Calculated properties

1. trigonal MnZnS₂ [#164]: GGA-PBE (remark: not the ground state) atomic volume 17.2 Å³ per atom
2. thortveitite-type Mg2As2O7 [C2/m], +2% biaxial strain in the (001) plane: SevenNet-0 (machine-learned potential) atomic volume 12.6 Å³ per atom [observed: unstrained Mg2As2O7 (C2/m): volume 11.77 Å³/atom (diffraction)]
3. Au2Pb [Fd-3m]: PET-OMat-S (machine-learned potential) atomic volume 22.2 Å³ per atom [observed: volume 20.75 Å³/atom (diffraction)]
4. rhombohedral Li₈SnO₆ [#148]: rigid-ion Morse (force field) atomic volume 8.9 Å³ per atom [observed: volume 8.77 Å³/atom (diffraction)]